PET-OMat-S (machine-learned potential) gives zinc-blende CdSe in F-43m a polycrystalline shear modulus in the Voigt-Reuss-Hill approximation of 15.58 GPa, an E_VRH of 41.87 GPa, a C11 of 56.82 GPa, a C12 of 38.42 GPa, a C44 of 22.18 GPa and a Voigt-Reuss-Hill Poisson ratio ν_VRH of 0.343. Measurements on CdSe (F-43m) find a Young's modulus of 53 GPa (film, on GaSb (211)B substrate, nanoindentation). Measurements on CdSe (P63mc) find a shear modulus of 15.3 GPa and a Poisson's ratio of 0.37.

PW91 gives FePtNi in #156 ((0001) biaxial strain, ε = -1%) a mean atomic volume of 13.0 Å^3/atom.

PBE gives LiAgTa2O6 in #146 ((0001) biaxial strain, ε = -3%) a unit cell dimension a of 5.257 Å, a lattice parameter c of 14.31 Å, a ρ_calc of 8.327 g/cc, a mean nearest-neighbour distance of 1.990 Å, a shortest Ta–neighbor distance in the first coordination shell of 1.938 Å and a largest Ta–ligand distance in the first coordination shell of 2.067 Å.

HSEsol gives Hf3S4Se2 in P-3m1 a calculated energy band gap of 0.72 eV.

PBE gives vacancy-ordered double perovskite cesium hexachlorotungstate(IV) a mean atomic volume of 32.6 Å^3/atom. In the lab, it shows a volume of 29.87 Å³/atom (293 K, diffraction).

r2SCAN+rVV10 gives CdSnO2 in #99 a mean atomic volume of 16.6 Å^3/atom.

Tersoff (force field) predicts that CSi3 in #156 (uniaxial [0001] strain of -0.5%) has a mean atomic volume of 14.4 Å^3/atom.

rev-vdW-DF2 predicts that GeScSbTe4 in #160 (+1.6% biaxial strain parallel to (0001), zero out-of-plane strain) has an energy relative to the unstrained structure of 4.140 meV per atom and a mean in-plane stress σ∥ (positive = tensile) of 1.391 GPa.

PBE+D3(BJ) gives AuAlCl4 in #12 (at a pressure of 1 GPa) a hole conductivity effective mass (directional harmonic mean) of 2.618 m_e.

rev-vdW-DF2 gives MoPI in #187 an average DOS within approximately ±0.2 eV of the Fermi level of 0.834 states/eV per atom.

AM05 gives SrPbSn2O6 in #121 a hole conductivity effective mass (directional harmonic mean) of 1.361 m_e.

PBE predicts that TiPtPd2Si4 in #6 has a mean atomic volume of 15.3 Å^3/atom.

GW (G₀W₀@PBE) gives w-BN in P63mc (+2% biaxial strain in the (10-10) plane) a calculated minimum direct energy gap of 9.903 eV. In experiments on BN (hexagonal (h-BN), P63/mmc), the smallest direct gap is 6.45 eV (film, doped, 300 K, photocurrent excitation spectroscopy).

r2SCAN predicts that HgFeAl4Se8 in #216 ((001) biaxial strain, ε = +2.25%) has a net magnetization of 0.29 μ_B/atom.

PBE predicts that a 2D sheet of indium oxychloride (InOCl) (under an in-plane biaxial strain of +2.4%) has a mean nearest-neighbour distance of 2.332 Å, a vertical distance between the top and bottom atoms of 5.562 Å, a shortest O–neighbor distance in the first coordination shell of 2.211 Å and a largest O–ligand distance in the first coordination shell of 2.266 Å.

PBE+U gives AgFeF3 in #62 a maximum spin magnetic moment on a single atom of 3.770 μB.

SevenNet-l3i5 (machine-learned potential) gives ordered SrIn0.8Al0.2 in #123 a formation energy of -0.35 eV/atom.

RPBE gives Ag2PtO2 in #166 an average DOS within approximately ±0.2 eV of the Fermi level of 0.265 states/eV per atom.

HSEsol predicts that chalcopyrite copper gallium diselenide has a calculated minimum direct energy gap of 1.263 eV. Experimentally, CuGaSe2 (I-42d) has a band gap of 1.68 eV (chalcopyrite).

LDA predicts that ordered Sn0.25Si0.25Ge0.5 in #186 ((0001) biaxial strain, ε = +0.8%) has a calculated energy band gap of 0.00 eV.

PBEsol gives In4PbTe3 in I4/mcm a mean atomic volume of 29.3 Å^3/atom.

r2SCAN gives NbV3C2N2 in #25 (constrained to the NbW3C2N2 lattice) an average DOS within approximately ±0.2 eV of the Fermi level of 0.812 states/eV per atom.

PBE predicts that SrGeCrNbO6 in F-43m has a mean atomic volume of 12.2 Å^3/atom.

MACE-MPA-0 (machine-learned potential) gives MgSnAs2 in R3m (-4.5% uniaxial strain along [0001], other dimensions held) an energy relative to the unstrained structure of 10.85 meV per atom and an applied uniaxial stress (σ > 0 for tension) of -2.795 GPa.

r2SCAN predicts that CaZnO2 in Cmmm has a ρ_calc of 3.756 g/cc, a mean nearest-neighbour distance of 2.044 Å, a unit cell dimension a of 7.891 Å, a cell length b of 8.804 Å, a lattice parameter c of 3.499 Å and an average distance from the Ca site to its 4 nearest neighbors of 2.236 Å.

PET-OMat-S (machine-learned potential) gives PbMgSSe in #123 a C44 of 22.17 GPa, a Voigt-Reuss-Hill Poisson ratio ν_VRH of 0.253, a vL (polycrystal) of 4.079 km/s, a transverse elastic wave velocity in the polycrystal of 2.345 km/s and a Debye temperature (elastic) of 266.6 K.

PBE gives Na2AgSn in P63/mmc (+1.5% uniaxial strain along [0001]) a unit cell dimension a of 4.853 Å, a lattice parameter c of 10.58 Å, a ρ_calc of 4.196 g/cc, a mean nearest-neighbour distance of 3.050 Å, a shortest Sn–neighbor distance in the first coordination shell of 2.802 Å and a largest Sn–ligand distance in the first coordination shell of 2.802 Å.

SCC-DFTB (tight binding) predicts that open-framework Si (Si24) in Cmcm has a mean atomic volume of 22.0 Å^3/atom. As measured, Si (Fd-3m) has a volume of 20.02 Å³/atom (diffraction).

PW91 gives diplatinum silicide (Pt2Si) in #139 an in-plane ρλ product of 17.63 10⁻¹⁶ Ω m² and a ρλ figure of merit for c-axis transport of 6.590 10⁻¹⁶ Ω m².

PBE+D3(BJ) predicts that Sc3B5N8 in #156 has a ρ_calc of 2.996 g/cc, a mean nearest-neighbour distance of 1.718 Å, a unit cell dimension a of 2.666 Å, a lattice parameter c of 27.11 Å and an average distance from the Sc site to the atoms in its nearest-neighbour shell of 2.056 Å.

PET-OMAD-S (machine-learned potential) gives K2PbAs2 in #72 a mean atomic volume of 34.8 Å^3/atom.

PET-OMat-S (machine-learned potential) predicts that Ba2Mn2Sb3Bi in #107 ((001) biaxial strain, ε = +1.5%) has an energy relative to the unstrained structure of 1.950 meV per atom and a mean in-plane stress σ∥ (positive = tensile) of 0.601 GPa.